Computed values

calcite-type aluminum orthoborate by DD-RSH-CAM -> computed excess of the least direct gap over the band gap by DD-RSH-CAM 0.08 eV
monoclinic Li8Fe3N6 (lithium iron nitride) in #15 by DFT-r2SCAN -> largest atomic moment 2.75 μB, magnetisation 0.00 T, size of the spin polarisation at Fermi level 0.0 %, lead of parallel spins over the best other order -388 meV per magnetic atom
rhombohedral uranium monoxide in #166 by r²SCAN+U -> shear modulus 67 GPa, Young's modulus 170 GPa
SrTeI in P4/nmm by DFT-r2SCAN -> shear modulus 9 GPa, Young's modulus 25 GPa
triclinic Mg7Fe3O10 (magnesium iron oxide) in #2 by r²SCAN+U -> computed least direct gap 2.42 eV
pyroxene SrMnGe2O6 by r²SCAN+U -> energy of formation -2.3 eV per atom
monoclinic TlLu3Sc4O12 (thallium lutetium scandium oxide) in #6 by DFT-r2SCAN -> energy of formation -3.4 eV per atom
tetragonal ordered Cs0.6Na0.2Li0.2F in #107 by r²SCAN0 -> volume 20 Å³ per atom
orthorhombic NiMn2Cr2O8 (nickel manganese chromium oxide) in #44 by DFT-r2SCAN -> volume 11 Å³ per atom
orthorhombic SbBO3 in #33, compare: mixture by PBE against the same mixture -> energy in PBE above the mixture of its competing phases 36 meV per atom
rhombohedral vanadium(III) chloride in #148 by PBEsol+DMFT on the frontier bands at 600 K, paramagnetic -> instantaneous local moment along one axis by DMFT on the frontier bands 2 μB, gap of the paramagnet by DMFT on the frontier bands 2.6 eV, lasting local moment by DMFT on the frontier bands 2 μB [experiment: VCl3 (R-3): band gap 2.08 eV (film, 1 layer, 4.3 K, scanning tunnelling spectroscopy)]
orthorhombic KCa2Ta3O10 (potassium calcium tantalum oxide) in #38 by DFT-r2SCAN -> computed least direct gap 3.13 eV
orthorhombic Co2RhSn3 intermetallic in #65 by DFT-r2SCAN -> bulk modulus 145 GPa
AsI3 in P63 by r²SCAN+D4 -> volume 42 Å³ per atom [experiment: AsI3 (R-3): volume 40.19 Å³/atom (diffraction)]
tetragonal GeN2H2 in #122 by DFT-r2SCAN -> volume 11 Å³ per atom
orthorhombic CeRh5As3 (cerium rhodium arsenide) in #63 by DFT-PBE -> net moment 0.0 μB per atom